| crystal | space group | case | theory | remark | result | measured |
|---|---|---|---|---|---|---|
| Hf2Ta3 | #12 | (001) surface, d_slab = 8.7 Å | PBEsol | - | work function 3.5 eV | - |
| ScRh6Ga5 | #65 | - | HISS | - | calculated band gap 0.0 eV | - |
| ordered GeS0.375Te0.625 | #8 | neutral vacant Te site (site 3 of 3), 32-atom supercell, elemental reference states | HSE06 | doubtful: it includes the strain energy of another functional's geometry | formation energy 1.8 eV | - |
| Nb2Cu3Al | #194 | Hf-for-Nb substitution, substituted fraction x = 1/12 | r²SCAN | - | density of states within about 0.4 eV of the Fermi level 0.743 states/eV per atom; spin polarisation near the Fermi level -38.09 %; largest spin moment on one atom 0.837 μB | - |
| MgZrPtAg | F-43m | (110) surface, 9.3 Å film | mBEEF | - | density of states within about 0.2 eV of the Fermi level 0.628 states/eV per atom | - |
| CuPdAu7 | #149 | - | EAM (force field) | - | bulk modulus 168 GPa | - |
| TiAg2Al | - | (110) film, about 8 Å thick | vdW-DF-C09 | - | work function 4.1 eV | - |
| Hf4Zr3N7 | #12 | neutral vacant N site (site 4 of 4), 42-atom supercell, elemental reference states | PBEsol | - | formation energy 3.4 eV | - |
| ScTe | P63/mmc | (11-20) surface, 6.1 Å film | r²SCAN | - | surface energy 0.7 J/m² | - |
| cubic SrTiO3 | Pm-3m | P substituting for Ti, 1 in 8 | PBEsol+SOC | - | calculated widest gap near the Fermi level 1.967 eV; calculated gap between filled and empty levels 0.000 eV | undoped SrTiO3 (perovskite, Pm-3m): band gap = 3.25 eV (ellipsometry) |
| ordered Al0.75Ga0.25Te0.5Se0.5 | #8 | - | r²SCAN+D3(BJ) | - | hole mass (harmonic mean over directions) 0.367 m_e | - |
| NaCl-type SrS | - | (110) surface, d_slab = 4.2 Å | MS2 | doubtful: it includes the strain energy of another functional's geometry | surface energy 0.8 J/m² | - |